Crystal & Symmetry & Case & Functional & Remark & Result & experiment \\
\hline
MoWSSe$_3$ & Pmn2$_1$ & -1% biaxial strain in the (010) plane & PET-MAD-S 1.6+D3(BJ) (machine-learned potential) & - & volume 20 Å³/atom & - \\
SiGeO$_4$ & Cmmm & - & rigid-ion Morse (force field) & - & Voigt–Reuss–Hill shear modulus 150.4 GPa; VRH-averaged elastic modulus E 385.6 GPa; Poisson's ratio (Hill) 0.282; speed of sound (longitudinal, polycrystalline) 9.816 km/s; shear sound speed (polycrystalline) 5.409 km/s; Debye temperature from elastic constants 867.1 K & - \\
tetragonal TiPbO$_3$ & P4mm & - & PBE & - & one-third of the trace of the high-frequency dielectric tensor 6.984; long-wavelength index of refraction (isotropic average) 2.643; linear birefringence (e-ray index minus o-ray index) -0.105 & electronic permittivity = 6.25, refractive index = 2.75 (tetragonal, at 589 nm) \\
Ga$_7$N$_2$P$_5$ & R3m & - & GFN1-xTB (tight binding) & - & K$_0$ 72 GPa & - \\
FeWS3Se & P3m1 & under 0.5 GPa & rev-vdW-DF2 & - & volume 17 Å³/atom & - \\
Cd$_2$RbKF$_6$ & Fm$\bar{3}$m & - & PET-OMat-S (machine-learned potential) & without LO-TO splitting & ω$_{max}$(Γ) 479 1/cm & - \\
Na3FeP2 & Ibam & - & PBE & - & volume 21 Å³/atom & - \\
alpha-Sn$_2$P$_2$O$_7$ & - & +1.5% biaxial strain in the (001) plane & PBEsol & - & volume 16 Å³/atom & unstrained Sn2P2O7 (P-1): volume = 15.19 Å³/atom (293 K, diffraction) \\
ScIn2GaO6 & R3 & - & vdW-DF-cx & - & m$_e$* 0.27 m_0 & - \\
PbBr$_2$ & Cmce & +3% biaxial strain in the (001) plane, other dimensions held & LDA & without LO-TO splitting & ω$_{max}$(Γ) 142 1/cm & - \\
Nb$_4$CN$_3$ & Imm2 & - & MACE-MPA-0 (machine-learned potential) & - & volume 11 Å³/atom & - \\
15R-SiC & R3m & -0.5% biaxial strain in the (0001) plane & MEAM (force field) & - & volume 10 Å³/atom & unstrained SiC (P3m1): volume = 10.35 Å³/atom (diffraction) \\
MoSSe & P-6m2 & - & LDA & - & volume 18 Å³/atom & - \\
Ba2BiNbO6 & P4/mmm & - & LAK & doubtful: it includes the strain energy of another functional's geometry & formation enthalpy -2.6 eV/atom & - \\
CuNi$_3$ & I4/mmm & +1.5% uniaxial strain along [110] & PBE & - & average transverse strain -0.463 % & - \\
NbMoN2 & P3m1 & at 4 GPa & PBEsol & - & (V − V$_0$)/V$_0$ -1.657 % & - \\